Simulation summary

Q: What does HSE06@PBE give for yttrium orthoaluminate [C2/m]?
A: The calculated band gap is 5.8 eV.

Task: estimate the DFT-PBE result for MoReS2Te2 [Imm2] ((001) biaxial strain, ε_∥ = +2%, ε_⊥ = 0).
Answer: calculated band gap 0.0 eV

Task: estimate the DFT-PBEsol result for TiNbGe2Si2 [C2] ((100) biaxial strain, ε_∥ = +1.6%, ε_⊥ = 0).
Answer: calculated band gap 0.0 eV

Q: What does HSE06@PBE give for gallium(II) sulfide [R3m] (at the lattice parameters of GaSe)?
A: The calculated band gap is 1.5 eV.
In experiments on GaS (3-layer polytype, R3m), the band gap is 2.53 eV (nanostructure, optical).

Task: estimate the PBE0@PBE result for BaCaSb4O12 [P-31m] ((0001)-plane biaxial strain: +1.6%).
Answer: calculated band gap 5.1 eV

Q: What does DFT-HSE06 give for Li2TiTeO6 [R3] (at the lattice parameters of Li2ZrTeO6)?
A: The calculated band gap is 3.6 eV.
Experiment gives unstrained Li2TiTeO6 (Pnn2) a band gap of 3.67 eV.

Task: estimate the DFT-PBE result for Ga2AlN3 [Cm] (+1.5% biaxial strain in the (001) plane, other dimensions held).
Answer: calculated band gap 2.2 eV
When Ga2AlN3 (alloy, P63mc) is measured, the band gap is 4.09 eV (film, photoluminescence peak).

Q: What does PW91 give for lithium disulfide [P-62m]?
A: The calculated band gap is 0.0 eV.

Q: What does HSE06@PBE give for ordered W0.75Mo0.25Te2 [Pmm2] ((010)-plane biaxial strain: +3%)?
A: The calculated band gap is 1.0 eV.

Task: estimate the DFT-PBEsol result for HfZrTi2O8 [Cmm2] (-0.5% [100] uniaxial strain).
Answer: calculated band gap 2.4 eV

Task: estimate the RPBE result for Zr3AlC2 [P63/mmc] (at the lattice parameters of Ti3AlC2).
Answer: calculated band gap 0.0 eV

Task: estimate the DFT-PBEsol result for AgCuTa2O6 [R32] (uniaxial strain ∥ [0001]: +1%, transverse dimensions constant).
Answer: calculated band gap 0.7 eV

Task: estimate the DFT (LDA) result for manganese germanium nitride [P3m1] ((0001)-plane biaxial strain: +2%) (remark: not the ground state).
Answer: calculated band gap 0.0 eV
When unstrained MnGeN2 (Pna21) is measured, the band gap is 2.5 eV (powder, diffuse reflectance).

Task: estimate the DFT-PBEsol result for SnHfS3 [Pnma] (uniaxial strain ∥ [010]: -3%, transverse dimensions constant).
Answer: calculated band gap 0.7 eV

Task: estimate the GW (G0W0@PBE) result for HfSSe [P3m1].
Answer: calculated band gap 1.3 eV

Q: What does PBEsol+D3(BJ) give for ordered InSe0.5S0.5 [P-6m2] ((0001)-plane biaxial strain: -1.5%)?
A: The calculated band gap is 0.7 eV.

Q: What does revPBE give for ordered SnS0.5Te0.5 [Cm] (-2% [100] uniaxial strain)?
A: The calculated band gap is 0.0 eV.

Task: estimate the DFT-PBE result for In3AlAs3Sb [R3m].
Answer: calculated band gap 0.0 eV

Q: What does PBE+U+D3(BJ) give for InCu7O4 [R-3m] (at 2 GPa)?
A: The calculated band gap is 0.4 eV.

Q: What does DFT (LDA) give for Sc2InAlN4 [P2/m] ((010)-plane biaxial strain: -3%)?
A: The calculated band gap is 1.3 eV.

Q: What does PBE0@PBE give for AlBN2 [R3m] ((0001)-plane biaxial strain: +0.5%)?
A: The calculated band gap is 5.1 eV.

Task: estimate the DFT-HSE06 result for wurtzite aluminum phosphide [P63mc] (at the lattice parameters of GaP).
Answer: calculated band gap 2.7 eV
In experiments on unstrained AlP (zincblende, F-43m), the band gap is 2.42 eV (300 K, indirect).

Q: What does DFT-PBE give for Y2Pb2O7 [Fd-3m] (at the lattice parameters of Sb2Pb2O7)?
A: The calculated band gap is 0.0 eV.

Task: estimate the DFT-PBE result for ordered AlP0.75As0.25 [R3m] ([0001], [11-20] shear strain component = +1.5%).
Answer: calculated band gap 1.3 eV